crystal; space group; system; functional; remark; result; experiment
Cs2Te5; No. 12; -; r2SCAN; -; lowest optical phonon at the zone centre (negative if imaginary) 32.77 cm⁻¹; -
orthorhombic SiS2; Ibam; -; r2SCAN+D3(BJ); -; longest distance from Si to its first shell of neighbours 2.128 Å; -
Ti2Pt2NiCuAl2; No. 115; at 10 GPa; HSE06; without LO-TO splitting; top optical phonon 375 cm-1; -
Al3NPAs; No. 156; -; r2SCAN; -; volume 17.6 Å³/atom; -
BiP3O4F4; No. 1; -; r2SCAN+D3(BJ); -; mean electron mass 0.77 m_e; -
V3CrRu4; No. 229; -; PET-OMat-S (machine-learned potential); -; bulk modulus 210 GPa; -
PbMgSnSe3; No. 44; -; revTPSS; -; energy of formation -0.77 eV/atom; -
SiGe; No. 166; (11-20) in-plane biaxial strain of +1%; WC; -; volume 22.1 Å³/atom; -
K2TiTaO6; Fm-3m; -; SevenNet-l3i5 (machine-learned potential); -; "longitudinal speed of sound in a polycrystal 7.172 km/s; transverse speed of sound in a polycrystal 3.948 km/s; elastic Debye temperature 559.8 K"; -
K2Sn2TeSe5; P1; -; r2SCAN; without LO-TO splitting; top optical phonon 246 cm-1; -
Al2TeSe4; I4/m; -; PET-OMAD-S (machine-learned potential); -; bulk modulus 24 GPa; -
Ga2STe2; No. 9; -; PBEsol; doubtful; "mean electronic relative permittivity 9.066; long-wavelength refractive index (mean over directions) 3.011"; -
RbTaSe2; No. 187; -; PBEsol; -; elastic Debye temperature 261.2 K; -
K2O; P42/mnm; -; ωB97X; -; volume 25.9 Å³/atom; K2O (Fm-3m): volume = 22.22 Å³/atom (diffraction)
TiGeO4; No. 119; (110) in-plane biaxial strain of -3.6%; HISS; -; lowest optical phonon at the zone centre (negative if imaginary) 190.4 cm⁻¹; -
TaNbAu3; No. 63; -; PET-OMAD-S (machine-learned potential); -; lowest optical phonon at the zone centre (negative if imaginary) 62.78 cm⁻¹; -
Ca3Sn2GeTe6; No. 1; -; AM05; doubtful; mean electron mass 0.17 m_e; -
ScNbMoGa; No. 35; -; r2SCAN+SOC; -; volume 17.6 Å³/atom; -
TaTi3C2N2; No. 139; -; vdW-DF; -; density of states within about 0.2 eV of the Fermi level 0.383 states/eV per atom; -
LiYSe2; No. 164; -; HSE06; -; volume 23.2 Å³/atom; -
YbNi4Cd; No. 216; (111) in-plane biaxial strain of -3%; SevenNet-0 (machine-learned potential); -; "energy relative to the unstrained cell 18.59 meV/atom; mean in-plane stress, positive in tension -7.561 GPa"; -
Hg4CdSe2Te3; Imm2; -; SOGGA; -; energy of formation -0.19 eV/atom; -
IrAl2; Immm; -; HSE06; -; "density of states within about 0.2 eV of the Fermi level 0.136 states/eV per atom; shear modulus (Hill average) 132.9 GPa; Young's modulus (Hill average) 326.3 GPa; Poisson's ratio (Hill average) 0.228; longitudinal speed of sound in a polycrystal 6.212 km/s; transverse speed of sound in a polycrystal 3.688 km/s"; -
silver bismuth ditelluride; No. 166; -; PET-OMAD-S (machine-learned potential); -; volume 28.2 Å³/atom; AgBiTe2 (P-3m1): volume = 29.89 Å³/atom (diffraction)